Calculated properties

* tetragonal TaSbO5 [I4mm], at 6 GPa: PBEsol lattice constant a 5.274 Å, lattice constant c 8.917 Å, density 5.125 g/cm³, mean distance to the nearest neighbour 1.877 Å, shortest distance from O to its first shell of neighbours 1.824 Å, longest distance from O to its first shell of neighbours 1.904 Å
* tetragonal La2Mn2O3Se2 [I4/mmm]: r2SCAN lattice constant a 4.110 Å, lattice constant c 19.15 Å, density 6.094 g/cm³, mean distance to the nearest neighbour 2.366 Å, shortest distance from Mn to its first shell of neighbours 2.055 Å, longest distance from Mn to its first shell of neighbours 2.055 Å [lab value: a = 4.133, c = 18.822 Å (tetragonal 2322 layered oxyselenide, 300 K, powder diffraction)]
* hexagonal Hf3P2S3 [P-62m], +2.4% uniaxial strain along [11-20]: PBEsol lattice constant a 7.016 Å, lattice constant c 3.485 Å, density 7.627 g/cm³, mean distance to the nearest neighbour 2.536 Å, shortest distance from P to its first shell of neighbours 2.760 Å, longest distance from P to its first shell of neighbours 2.804 Å
* tetragonal VCoNiSi [I-4m2], at 16 GPa: PBE lattice constant a 4.114 Å, lattice constant c 5.107 Å, density 7.557 g/cm³, mean distance to the nearest neighbour 2.421 Å